Crystal & Space group & Theory & Volume [A^3/atom] & observed \\
\hline
(C2H10N2)Br2 & C2/m & r²SCAN+rVV10 & 10.5 & volume 10.63 Å³/atom (100 K, diffraction) \\
yttrium iron boride (YFe$_{4}$B$_{2}$) & Cmmm, No. 65 & r2SCAN & 11.8 & - \\
ordered Pd$_{2}$Sb$_{0.5}$As$_{0.5}$ & Cmc2$_{1}$, No. 36 & r2SCAN & 16.6 & - \\
La-Ru-In compound LaRuIn$_{2}$ & Cmcm, No. 63 & r2SCAN & 23.2 & - \\
CsH$_{2}$PO$_{2}$ & Pnma, No. 62 & r2SCAN & 18.5 & volume 18.31 Å³/atom (298 K, diffraction) \\
rubidium thallium plutonium oxide (Rb$_{2}$TlPuO$_{6}$) & I4/mmm, No. 139 & r2SCAN & 16.6 & - \\
cesium terbium thulium sulfide (Cs$_{3}$Tb$_{2}$TmS$_{6}$) & C2/m, No. 12 & r²SCAN+rVV10 & 28.4 & - \\
ZrTiRh6 & P63/mmc & r2SCAN & 14.6 & - \\
silver nickel vanadium selenide (AgNi$_{2}$VSe$_{4}$) & P$\bar{4}$2m, No. 111 & r2SCAN & 23.0 & - \\
LiHoAuAl & F-43m & r2SCAN & 18.1 & - \\
silver copper tantalum sulfide (Ag$_{2}$CuTaS$_{4}$) & Pmn2$_{1}$, No. 31 & r2SCAN & 21.7 & - \\
LiCuZrSeS$_{2}$ & Cmcm, No. 63 & r2SCAN & 19.2 & - \\
Y-Pd-Ga compound YPd$_{5}$Ga$_{7}$ & Imm2, No. 44 & r2SCAN & 16.3 & - \\
CdMnCl6 & R-3m & r²SCAN+U+rVV10 & 34.7 & - \\
W2Co3Ni3 & R32 & r2SCAN & 11.7 & - \\
V-Co-Pd-Pt compound VCoPdPt & I$\bar{4}$m2, No. 119 & r2SCAN & 13.7 & - \\